{"compound": "VFe2Pd6", "space_group": "Fmmm, No. 69", "system": "(0 0 1) slab, 11.5 Å thick", "method": "GGA-PBEsol", "remark": "doubtful", "net magnetic moment μ [μ_B/atom]": 0.64}
{"compound": "Fe3Co2Pd", "space_group": "P4/mmm, No. 123", "system": "(1 1 0) slab, 7.7 Å thick", "method": "rMS-RPBEl", "net magnetic moment μ [μ_B/atom]": 2.14}
{"compound": "BaIrPtS2O4", "space_group": "C2, No. 5", "method": "OFR2", "net magnetic moment μ [μ_B/atom]": 0.28}
{"compound": "FeSn", "space_group": "Cmmm, No. 65", "method": "GGA-PBEsol", "net magnetic moment μ [μ_B/atom]": 0.85}
{"compound": "KSmPdO3", "space_group": "C2/m, No. 12", "method": "PBEsol+SOC", "net magnetic moment μ [μ_B/atom]": 0.83}
{"compound": "TiAu3Zn2", "space_group": "P4/mmm, No. 123", "system": "(1 1 0) slab, 4.3 Å thick", "method": "r2SCAN+D3(BJ)-ATM", "net magnetic moment μ [μ_B/atom]": 0.25}
{"compound": "FeNi6", "space_group": "R-3, No. 148", "method": "r²SCAN", "net magnetic moment μ [μ_B/atom]": 1.04}
{"compound": "TiCrIrZn", "space_group": "F-43m, No. 216", "method": "LDA", "net magnetic moment μ [μ_B/atom]": 0.72}
{"compound": "Ti5NbZn6", "space_group": "Immm", "method": "HSE06", "remark": "doubtful", "net magnetic moment μ [μ_B/atom]": 0.34}
{"compound": "WV3Se8", "space_group": "Cm", "method": "LDA", "net magnetic moment μ [μ_B/atom]": 0.00}
{"compound": "ScMn2Al4", "space_group": "I4/mmm, No. 139", "method": "GGA-PBEsol", "net magnetic moment μ [μ_B/atom]": 0.46}
{"compound": "FeBi2SnO6", "space_group": "P21/c", "system": "(010) surface, 12.0 Å film", "method": "HSE12s", "net magnetic moment μ [μ_B/atom]": 0.40}
{"compound": "Cr16CoNi", "space_group": "C2/m, No. 12", "method": "BEEF-vdW", "net magnetic moment μ [μ_B/atom]": 0.18}
{"compound": "GdPt2In", "system": "(10-10) film, about 8 Å thick, with Y for the outermost Gd", "method": "r²SCAN", "net magnetic moment μ [μ_B/atom]": 0.90}
{"compound": "MnCo4Ge6", "space_group": "I-42m, No. 121", "method": "HISS", "net magnetic moment μ [μ_B/atom]": 0.50}
{"compound": "Ti4Zr2CoRh5", "space_group": "I4/mmm, No. 139", "method": "HSE06", "net magnetic moment μ [μ_B/atom]": 0.07}
{"compound": "PtNi3", "space_group": "I4/mmm, No. 139", "system": "(1 0 0) slab, 9.0 Å thick", "method": "HSE06", "remark": "doubtful: the cells may be in different spin or electronic states, so their differences needn't come from the stated change", "net magnetic moment μ [μ_B/atom]": 0.79}
{"compound": "SrNiF4", "system": "(010) film, about 7 Å thick (on the ordered crystal's own axes), with H for the outermost F", "method": "HSE06", "net magnetic moment μ [μ_B/atom]": 0.33}
{"compound": "MnGaIn", "space_group": "Amm2, No. 38", "method": "HSE06", "net magnetic moment μ [μ_B/atom]": 1.26}
{"compound": "WCoNi2", "space_group": "I4/mmm, No. 139", "system": "(1 0 0) slab, 5.2 Å thick", "method": "GGA-PBEsol", "net magnetic moment μ [μ_B/atom]": 0.21}
{"compound": "ScIrCoGa", "space_group": "F-43m, No. 216", "system": "(1 1 0) slab, 10.7 Å thick", "method": "BEEF-vdW", "net magnetic moment μ [μ_B/atom]": 0.08}
{"compound": "CoPt2Ni4", "space_group": "R3m", "system": "(11-20) surface, 6.5 Å film", "method": "GGA-PBEsol", "net magnetic moment μ [μ_B/atom]": 0.80}
{"compound": "U2Cu4As5", "space_group": "I4/mmm, No. 139", "system": "(1 0 1) slab, 11.7 Å thick", "method": "LDA", "net magnetic moment μ [μ_B/atom]": 0.33}
{"compound": "Fe13Co3", "space_group": "P4/mmm, No. 123", "method": "r2SCAN+rVV10", "net magnetic moment μ [μ_B/atom]": 2.48}
{"compound": "TiCo2Al2", "space_group": "I4mm, No. 107", "system": "(1 0 0) slab, 11.2 Å thick", "method": "HSE06", "net magnetic moment μ [μ_B/atom]": 0.56}
{"compound": "Co2VGe2", "space_group": "I4/mmm, No. 139", "method": "optB86b-vdW", "net magnetic moment μ [μ_B/atom]": 0.38}
{"compound": "NiC2N2S2", "space_group": "C2/m", "method": "HSEsol", "net magnetic moment μ [μ_B/atom]": 0.29}
{"compound": "Mn3Cr5Fe3Si5", "space_group": "R3m", "method": "r²SCAN", "remark": "doubtful", "net magnetic moment μ [μ_B/atom]": 0.06}
{"compound": "Co3PtCu3", "space_group": "R3m, No. 160", "method": "vdW-DF2", "net magnetic moment μ [μ_B/atom]": 0.67}
{"compound": "inverse Heusler Mn2CoGe", "space_group": "F-43m, No. 216", "method": "vdW-DF-cx", "net magnetic moment μ [μ_B/atom]": 0.75, "observed": "saturation moment per atom 0.7475 μB (polycrystal, 5 K, SQUID)"}
{"compound": "FePtNi4", "space_group": "P2/m", "method": "rev-vdW-DF2", "net magnetic moment μ [μ_B/atom]": 0.98}
{"compound": "CeAl", "system": "thin film exposing the (110) face, roughly 9 Å in thickness, outermost Ce sites occupied by La", "method": "rVV10", "net magnetic moment μ [μ_B/atom]": 0.32}